Simulation summary

Compound	Space group	System	Method	Calculated energy gap [eV]	measured
quartz (SiO2)	#152	-	HSE06	7.53	band gap = 9.0 eV (quartz, approximate)
B11 AgZr(100) slab	#129	8.6 Å thick layer	PBEsol	0.00	-
MgO	Fm-3m	-	PBE0@PBE	7.31	band gap = 7.7 eV (approximate)
rhombohedral Pb5SSe2Te2	#160	-	PBEsol	0.35	-
CdI2-type MgI2	-	2D form, 4 ML	HSE06@PBE	4.56	-
CuPt-type AlInP2	-	-	PBE	1.40	Al0.5In0.5P (alloy, F-43m): smallest direct gap = 2.69 eV (film, 5 K)
demicheleite-(I) (BiSI)	-	(010) surface, 4.2 Å thick layer	HSE06@PBE	3.03	bulk BiSI (Pnma): band gap = 1.56 eV (experimental value quoted from Springer Materials)
HfSn3Si2Ge2O16	Pmm2	-	PBEsol	1.71	-
InNbSi2	R3m	(11-20) surface, 3.4 Å film	LDA	0.00	-
paraguanajuatite (Bi2Se3)	-	2D form, 2 ML	PBE+D3	0.50	Bi2Se3 (tetradymite-type layered, R-3m): optical gap = 0.63 eV (few layers, film, 3 layers, optical absorption)
rhombohedral CsICl2(11-20) slab	#166	15.0 Å thick layer	HSE06@PBE	3.20	-
trigonal AlCaAs	#156	-	LDA	0.00	-